Ta4V9 (R-3m), Mn substituting for V (6-fold site), 1 in 36; vdW-DF2; substitution energy E$_{sub}$: -0.65 eV
NaGaAs (C2/m); HSE; theoretical lowest direct band-gap energy E$_{dir}$: 0.951 eV
Pd$_2$B (Pnnm), substitutional C on the B site, 1 in 8; r2SCAN+SOC; N(E) within ~0.4 eV of E$_F$: 0.257 states/eV per atom
SrAu$_2$Sn$_2$ (P2$_1$/m); MS1; theoretical band gap E$_g$: 0.00 eV
In$_5$S$_7$ (C2/m); MS-B86bl; N(E) within ~0.4 eV of E$_F$: 0.157 states/eV per atom
LaNiSb$_2$ (P4/nmm), substitutional Al on the Ni site, 25% Al; GGA-PBEsol; N(E) within ~0.4 eV of E$_F$: 0.548 states/eV per atom
Sr$_2$Pt$_2$GaSn$_3$ (P1); GGA-PBEsol; a-axis lattice constant: 4.358 angstrom; b: 6.157 angstrom; cell length c: 7.491 angstrom; ρ: 8.756 g cm⁻³; average nearest-neighbor distance ⟨d$_{NN}$⟩: 2.814 angstrom; avg. distance from Ga to its 3 NNs: 2.633 angstrom
CoHfF6 (Fm-3m), Fe substituting for Co, 1 in 4; r²SCAN; a-axis lattice constant: 8.048 angstrom; mean dopant–neighbour distance over the 6 closest atoms: 2.003 angstrom; atomic volume change ΔΩ/Ω$_0$: 0.757 %
Ba$_2$SiSe$_4$ (P2$_1$/m), substitutional Sn on the Si site, 1 in 4; GGA-PBEsol; theoretical largest spacing between adjacent energy levels near the Fermi level: 1.718 eV; theoretical E$_{LUMO}$ − E$_{HOMO}$: 1.718 eV
V$_9$W$_4$ (R$\bar{3}$m), neutral vacancy on the vanadium sublattice (6-fold site), 52-atom cell; HISS; N(E) within ~0.4 eV of E$_F$: 0.462 states/eV per atom
(11$\bar{2}$0) SrAlSiH surface (P3m1), 8.4 Å film; GW (G₀W₀@r2SCAN); theoretical lowest direct band-gap energy E$_{dir}$: 1.831 eV
(11$\bar{2}$0) GaAlAsSb surface (R3m), 6.3 Å film; r2SCAN+D4; IP: 5.19 eV
GaAl4B3N8 (Cm), neutral Al vacancy (site 1 of 4), 32-atom cell; ωB97X (remark: doubtful: the cell, or its vacuum, may be too small for this result); theoretical largest spacing between adjacent energy levels near the Fermi level: 7.091 eV; theoretical E$_{LUMO}$ − E$_{HOMO}$: 7.091 eV; cell spin magnetic moment: 1 μ_B; maximum local spin moment: 0.612 μ_B
PtPd$_4$Bi (C2/m); PET-MAD-S 1.6 (machine-learned potential); E$_f$: -0.18 eV per atom
ZrTaW14 (Cmmm), neutral W vacancy (site 3 of 6), 32-atom cell; r²SCAN; N(E) within ~0.4 eV of E$_F$: 0.486 states/eV per atom
(11$\bar{2}$0) Ti$_2$Mo$_3$ surface (R$\bar{3}$m), 8.8 Å film; r2SCAN+SOC; electron work function: 4.63 eV
KBe$_4$As$_3$ (P4/mmm), neutral vacancy on the Be sublattice, 32-atom cell; HSE; theoretical E$_{LUMO}$ − E$_{HOMO}$: 0.000 eV
YNiAu (P2$_1$/c); r2SCAN+rVV10; N(E) within ~0.4 eV of E$_F$: 0.628 states/eV per atom
Y$_6$MnSn$_2$ (P$\bar{6}$2m); MACE-MPA-0 (machine-learned potential); elastic stiffness coefficient c$_{44}$: 35.53 GPa; VRH Poisson's ratio: 0.276; longitudinal wave velocity of the polycrystalline aggregate: 3.678 km s⁻¹; polycrystalline transverse sound velocity: 2.045 km s⁻¹; Debye temperature from elastic constants: 222.8 K
Ti$_4$CuAl (P4/mmm), neutral vacancy on the Ti sublattice (next to 4 Al and 8 Ti), 24-atom cell; r2SCAN+rVV10; N(E) within ~0.4 eV of E$_F$: 0.841 states/eV per atom
Rh$_5$Si$_3$ (Pbam); r²SCAN; a-axis lattice constant: 5.346 angstrom; b: 10.22 angstrom; cell length c: 3.868 angstrom; ρ: 9.411 g cm⁻³; average nearest-neighbor distance ⟨d$_{NN}$⟩: 2.364 angstrom; avg. distance from Si to its 6 NNs: 2.427 angstrom; vs expt.: a = 5.32, b = 10.13, c = 3.9 Å (X-ray diffraction, on the paper's own axes), density 9.562 g/cm³ (X-ray)
(001) Au$_2$Al surface (Pnma), 8.9 Å film; GGA-PBEsol (remark: doubtful); N(E) within ~0.2 eV of E$_F$: 0.398 states/eV per atom
NaAg$_3$ZrSe$_4$ (P$\bar{4}$3m), substitutional Sr on the Na site, 1 in 4; r²SCAN; a-axis lattice constant: 6.349 angstrom; mean dopant–neighbour distance over the 4 closest atoms: 2.999 angstrom; atomic volume change ΔΩ/Ω$_0$: 1.850 %
Sc$_2$FePt (P4/mmm); r²SCAN; a-axis lattice constant: 3.210 angstrom; cell length c: 6.283 angstrom; ρ: 8.742 g cm⁻³; average nearest-neighbor distance ⟨d$_{NN}$⟩: 2.735 angstrom; closest atom–atom distance: 2.708 angstrom
wurtzite BeO (P63mc); HSE; theoretical largest spacing between adjacent energy levels near the Fermi level: 9.533 eV; theoretical E$_{LUMO}$ − E$_{HOMO}$: 9.533 eV; vs expt.: band gap 10.6 eV
Zn$_5$SSe$_2$Te$_2$ (I$\bar{4}$m2); PET-OMAD-S (machine-learned potential) (remark: without LO-TO splitting); highest-frequency Γ mode without LO–TO splitting: 275 cm⁻¹
Pt$_4$Cu$_3$Al$_3$ (P3m1); GGA-PBEsol; average volume per atom: 15.3 Å3/atom
rock-salt GaN (Fm$\bar{3}$m), substitutional W on the Ga site, 1 in 16; r²SCAN; a-axis lattice constant: 4.242 angstrom; mean dopant–neighbour distance over the 6 closest atoms: 2.173 angstrom; atomic volume change ΔΩ/Ω$_0$: 1.801 %
EuB6 (Pm-3m), neutral Eu vacancy, 28-atom cell; GGA-PBEsol; mean outward relaxation of the nearest neighbours around the defect: -0.009 angstrom; largest atomic shift in the host crystal: 0.009 angstrom
(110) Ba$_2$LaAu surface (P4mm), 13.8 Å film; HSE; N(E) within ~0.2 eV of E$_F$: 1.078 states/eV per atom
ScGa$_2$AlN$_4$ (Cmmm), neutral vacancy on the Sc sublattice, 32-atom cell; r²SCAN; mean outward relaxation of the nearest neighbours around the defect: 0.080 angstrom; largest atomic shift in the host crystal: 0.122 angstrom
CdZn$_4$STe$_4$ (Cm); HSE; theoretical band gap E$_g$: 1.15 eV